With hybrid DFT (HSE06), we obtain for the (100) ordered ZnS₀.₂₅Te₀.₇₅ surface in I4̄2m (slab thickness = 11.8 Å) a calculated minimum direct energy gap of 1.697 eV.
In the lab, Co (P63/mmc) shows an ordered moment of 1.71 μB (powder, for Co). With DFT-PBEsol, we obtain for hcp Co in P63/mmc a N(E) within ~0.4 eV of EF of 0.989 states/eV per atom, a spin polarization near EF of -45.51 % and a maximum local spin moment of 1.639 μB.
With PBEsol+DMFT, we obtain for germanium-site tin in Cr₂ZnGeO₆ in R3 (on 1 of 4 sublattice sites) a largest local d moment surviving at long times in the paramagnet of 2.939 μB and a maximum equal-time d-shell moment of 3.069 μB.
With AM05, we obtain for a neutral Ca-on-La antisite in CaLa2Cu2Al7 in C2/m (36-atom cell, from the pure elements) (remark: doubtful: it includes the strain energy of another functional's geometry) a defect formation enthalpy ΔHf of 0.45 eV.
Calculations on the (10-11) surface of TiIr3 in P63/mmc (9.6 Å film) with hybrid DFT (HSE06) yield a N(E) within ~0.2 eV of EF of 0.461 states/eV per atom.
With r2SCAN+SOC, we obtain for a neutral W vacancy (site 2 of 3) in VW3N4 in Pmm2 (32-atom cell) a N(E) within ~0.4 eV of EF of 0.389 states/eV per atom.
With SOGGA11, we obtain for a neutral gold monovacancy (site 2 of 2) in Au-Ag-Sn compound Au₆AgSn in P6̄m2 (supercell size: 24 atoms) (remark: doubtful) a N(E) within ~0.4 eV of EF of 0.286 states/eV per atom.
Calculations on a neutral Sc vacancy (11-fold site) in Sc6Sn2Ge in P31m (27-atom cell) with DFT (r2SCAN) yield an average outward movement of the atoms coordinating the defect site of -0.035 Å and a displacement d_max of the most displaced host atom of 0.234 Å.
With hybrid DFT (HSE06), we obtain for the neutral phosphorus self-interstitial in lanthanum rhodium phosphide (LaRh₂P₂) in P3₂21 (supercell size: 30 atoms) a N(E) within ~0.4 eV of EF of 0.344 states/eV per atom.
With r2SCAN+D3(BJ), we obtain for HfPt3S3Se5 in Cm a cell length a of 23.45 Å, a unit-cell parameter b of 3.654 Å and a unit cell dimension c of 6.206 Å.
Calculations on the (112̄0) surface plane of Co-Pd-Ni compound Co₆PdNi in P3m1 (slab thickness = 6.3 Å) with DFT (r2SCAN) yield a γ_surf of 2.18 J m⁻².
Calculations on NaCaNi4In4 in P-1 with r2SCAN+rVV10 yield a N(E) within ~0.4 eV of EF of 0.583 states/eV per atom and an excess enthalpy over a mechanical mixture of C2/m NaNi₂In₂ and C2/m CaNi₂In₂ of -1.372 meV atom⁻¹.
With DFT-PBEsol, we obtain for the Ba-Hf-Au-Ga compound BaHfAu₂Ga₂ in P6̄m2 a mean atomic volume of 22.2 A^3/atom.
With EAM (force field), we obtain for the Ta-W-Mo compound TaW₂Mo₄ in I4mm a C44 of 120.2 GPa, a Poisson's ratio (Voigt–Reuss–Hill average) of 0.305, a polycrystalline longitudinal sound velocity of 5.593 km s⁻¹, a speed of sound (shear waves, polycrystal) of 2.964 km s⁻¹ and a Debye temperature from elastic wave velocities of 391.2 K.
With r2SCAN+SOC, we obtain for Ir in R-3m a N(E) within ~0.2 eV of EF of 1.039 states/eV per atom and an average Fermi velocity of 5.108 10⁵ m/s.
Calculations on TiSi₇C₈ in P3m1 with hybrid DFT (HSE06) yield a calculated largest gap near EF of 1.506 eV and a calculated energy gap between occupied and unoccupied states of 1.506 eV.
With DFT-PBEsol, we obtain for a nanosheet of ordered HfS₁.₅Se₀.₅ an electron affinity of 5.27 eV.
Calculations on Zn3Al in P4/mmm with DFT-PBEsol yield a N(E) within ~0.2 eV of EF of 0.311 states/eV per atom, a polycrystalline shear modulus in the Voigt-Reuss-Hill approximation of 23.16 GPa, a Young's modulus E in the Hill approximation of 63.79 GPa, a C11 of 135.3 GPa, a C12 of 79.30 GPa and a C13 of 49.84 GPa.
With HISS, we obtain for the (100) surface plane of titanium telluride (Ti₂Te₃) in C2/m (slab thickness = 12.0 Å) (remark: doubtful) a calculated minimum direct energy gap of 0.804 eV.
Calculations on the (112̄0) Zn₄HgSTe₄ surface in R3m (slab thickness = 4.3 Å) with DFT (LDA) yield an electron affinity of 3.31 eV.
Calculations on the (101̄0) surface plane of iron cobalt silicide (FeCoSi) in P6̄2m (slab thickness = 5.1 Å) with r2SCAN+SOC yield a total magnetic moment per atom of 1.23 μ_B/atom.
With MS0, we obtain for the (100) ZrAsS surface in Immm (slab thickness = 7.2 Å) an E_vac − EF of 4.19 eV.
With hybrid DFT (HSE06), we obtain for the (11-20) surface of Au3Ag3In2 in P3m1 (7.4 Å film) an E_vac − EF of 4.21 eV.
With vdW-DF-cx, we obtain for MnLaSbO₆ in P312 an electron band mass of 1.13 mₑ.
Calculations on a neutral Al-on-Cu antisite in Ni3CuAl4 in Im-3m (32-atom cell, from the pure elements) with DFT-PBEsol yield a defect formation enthalpy ΔHf of 1.10 eV.
With PBE0, we obtain for phosphorus-site oxygen (next to 4 Al) in ordered In₀.₂Al₀.₈P in I4̄ (on 1 of 15 sublattice sites) (remark: doubtful: the moment doesn't fit the electron count, so bands are partly filled on this k-mesh) a calculated largest gap near EF of 1.777 eV, a calculated energy gap between occupied and unoccupied states of 0.000 eV, a total spin magnetic moment of the cell of 0.750 μB and a maximum local spin moment of 0.024 μB.
Calculations on the (110) surface plane of Ca-Y-Pd compound CaY₂Pd in P4/mmm (slab thickness = 10.0 Å) with DFT (r2SCAN) yield an E_vac − EF of 2.95 eV.
With hybrid DFT (HSE06), we obtain for the (112̄0) MnTlAsI₆ surface in P312 (slab thickness = 11.0 Å) a calculated Eg of 2.42 eV.
Calculations on the (100) surface of NaHgPS4 in I-4 (15.9 Å film) with DFT-PBEsol (remark: doubtful: the cells may differ in a second way, such as a distortion that only some of them made, so their differences needn't come from the stated change) yield an electron affinity of 3.32 eV.
Calculations on the (110) surface plane of zirconium palladium aluminum antimonide (Zr₂Pd₂AlSb) in I4̄2d (slab thickness = 11.0 Å) with HISS+SOC (remark: doubtful: the gap is so narrow that the bands may be crossed or inverted) yield a calculated minimum direct energy gap of 0.220 eV.
With DFT (r2SCAN), we obtain for the (100) surface plane of aluminum tin sulfide (AlSnS₂) in I4/mcm (slab thickness = 11.7 Å) an average nearest-neighbor distance ⟨dNN⟩ of 2.398 Å, a film thickness t from the outermost nuclear positions of 9.953 Å and a minimum interatomic distance of 2.272 Å.
With DFT-PBEsol, we obtain for a neutral P-on-N antisite (site 4 of 5) in InAl5N5P in Cm (36-atom cell) a N(E) within ~0.4 eV of EF of 0.032 states/eV per atom.